Within SevenNet-0 (machine-learned potential), hexagonal Hf6RhSn2 (P-62m, #189) is found to have a G_Hill of 12.49 GPa, a VRH Young's modulus of 36.06 GPa, a C11 of 126.2 GPa, a C12 of 113.3 GPa, a C13 of 100.5 GPa and a C33 of 107.9 GPa.

Co3Ni3Cu (Cm) was studied in PBEsol, where its magnetization M equals 1.0 μ_B/atom.

Within r2SCAN+SOC, A15 Nb3Al (Pm-3n) (at 1.5 GPa) is found to have a volume of 17 Å³ per atom.

cubic UAgCu4 (F-43m, #216) was studied in PBEsol (remark: not the ground state), where its unit cell dimension a equals 7.034 Å, its ρ equals 11.45 g/cc and its mean NN distance equals 2.613 Å. When UAgCu4 (F-43m) is measured, a = 7.115 Å (AuBe5 type).

Within r2SCAN, orthorhombic RuCoNiCu2Al5 (Amm2, #38) (under uniaxial strain of -2.4% in the [001] direction) is found to have a computed band gap Eg of 0.0 eV.

Within r2SCAN0, monoclinic ordered In0.125Ga0.125Al0.75Sb (Cm, #8) is found to have a computed minimum vertical band gap of 2.050 eV.

trigonal Hf2SnS5Se (P3m1, #156) (-1.5% isotropic strain within the (0001) plane) was studied in PET-OMat-S+D3(BJ) (machine-learned potential), where its volume equals 22 Å³ per atom.

SnGeSTe (Pm) (+1.5% uniaxial strain along [010]) was studied in r2SCAN0, where its computed minimum vertical band gap equals 1.679 eV.

Within LAK, Ta2TiWCo8 (P-4m2) is found to have an average DOS within approximately ±0.4 eV of the Fermi level of 0.965 states/eV per atom, a spin polarization ratio near the Fermi energy of -14.06 % and a maximum local spin moment of 1.818 μ_B.

monoclinic ordered Ga2.5Al0.5NAs2 (Cm, #8) was studied in PET-OMAD-S (machine-learned potential) (remark: without LO-TO splitting), where its top zone-centre optical mode equals 538 cm^-1.

Within LDA, monoclinic CuInBr4 (C2/m, #12) (-1.2% isotropic strain within the (100) plane) is found to have a volume of 24 Å³ per atom.

monoclinic Ti4MnSe8 (C2/m, #12) was studied in PBEsol, where its unit cell dimension a equals 11.86 Å, its cell length b equals 7.031 Å, its c lattice constant equals 8.458 Å, its ρ equals 5.757 g/cc, its mean NN distance equals 2.510 Å and its conventional-cell β equals 134.1 deg.

Within SevenNet-l3i5 (machine-learned potential), tetragonal NaIn3P2Te2 (P-4m2, #115) (lattice parameters set to AgIn3P2Te2 values) is found to have a C44 of 1.92 GPa and a Poisson's ratio (Voigt–Reuss–Hill average) of 0.424.

Within PBEsol, Cs2PbF2Br4 (C2/m) is found to have a volume of 33 Å³ per atom.

Within PET-OMat-S (machine-learned potential), NbRh2 (Fd-3m) is found to have a bulk modulus B0 of 226 GPa.

Within r2SCAN+D3(BJ), RuSe2 (P-3m1) is found to have a volume of 19 Å³ per atom. When RuSe2 (Pa-3) is measured, the volume is 17.41 Å³/atom (diffraction).

rhombohedral Ge4Sb2S7 (R-3m, #166) was studied in r2SCAN+rVV10, where its unit cell dimension a equals 3.833 Å, its c lattice constant equals 65.23 Å, its ρ equals 4.553 g/cc, its mean NN distance equals 2.671 Å, its minimum distance from Ge to its nearest neighbors equals 2.676 Å and its first-shell Ge bond distance (max.) equals 2.712 Å.

trigonal PbMn2F6 (P-31m, #162) was studied in PBEsol (remark: without LO-TO splitting), where its top zone-centre optical mode equals 407 cm^-1.

Within optPBE-vdW, Cu3Au-type PtNi3 (under uniaxial strain of -1.5% in the [110] direction) is found to have a magnetization M of 0.6 μ_B/atom. In experiments on unstrained PtNi3 (Cu3Au type (L1_2), ordered, Pm-3m), the saturation moment per atom is 0.38 μB (annealed, ordered; extrapolated to 0 K).

Within WC, monoclinic CuGaOS (P21/c, #14) (remark: doubtful: the gap is so narrow that the bands may be inverted) is found to have an electron band mass of 0.13 m₀.

monoclinic PS3F (Pc, #7) was studied in rev-vdW-DF2, where its orientationally averaged effective hole mass (harmonic average) equals 1.114 m₀.

Within PBEsol+D3(BJ), triclinic C22H15F2O6P (P1, #1) (remark: doubtful) is found to have an electron band mass of 6.96 m₀.

Within r2SCAN, Mg2Cu3SbO6 (R-3c) (-1.6% biaxial strain in the (10-10) plane) is found to have a unit cell dimension a of 5.370 Å, a c lattice constant of 33.91 Å, a ρ of 5.457 g/cc, a mean NN distance of 1.873 Å, a minimum distance from Cu to its nearest neighbors of 1.822 Å and a first-shell Cu bond distance (max.) of 1.823 Å. Experiment gives unstrained Mg2Cu3SbO6 (R-3c) a = 5.344, c = 34.327 Å.

Within RPA@r2SCAN, rhombohedral LaTaP2 (R-3m, #166) (remark: doubtful: it includes the strain energy of another functional's geometry) is found to have an enthalpy of formation of -1.1 eV/atom.

rhombohedral ordered Cd0.5Zn0.5S0.25Se0.75 (R3m, #160) was studied in Stillinger-Weber (force field) (remark: without LO-TO splitting), where its top zone-centre optical mode equals 417 cm^-1.

tetragonal VCu (P4/mmm, #123) was studied in HISS, where its volume equals 12 Å³ per atom.

Within PBEsol, tetragonal TiCo4Ge3 (I4/mmm, #139) (at a pressure of 9 GPa) is found to have a magnetization M of 0.3 μ_B/atom.

tetragonal Ba2Pt3CuSn4 (P-4m2, #115) was studied in HSEsol, where its computed band gap Eg equals 0.0 eV.

orthorhombic Tl2FeSe2 (Ibam, #72) (lattice parameters set to K2FeSe2 values) was studied in HISS (remark: doubtful: it relaxed to a cell whose proportions differ from the given one's by over 8%), where its maximum local spin moment equals 3.658 μ_B.

Within MACE-MPA-0 (machine-learned potential), orthorhombic CdSnMg2O4 (Pmm2, #25) (remark: without LO-TO splitting) is found to have a top zone-centre optical mode of 584 cm^-1.

triclinic C10H12O8 (P-1, #2) (at a pressure of 1.5 GPa) was studied in MGGAC (remark: doubtful), where its electron band mass equals 5.03 m₀.

Within r2SCAN, a sheet of CuCl2 (-1.2% uniaxial strain in its plane, at right angles to a shortest lattice vector) (remark: doubtful: the run may have ended in a false, metastable or unconverged electronic or spin state) is found to have an average DOS within approximately ±0.2 eV of the Fermi level of 1.115 states/eV per atom.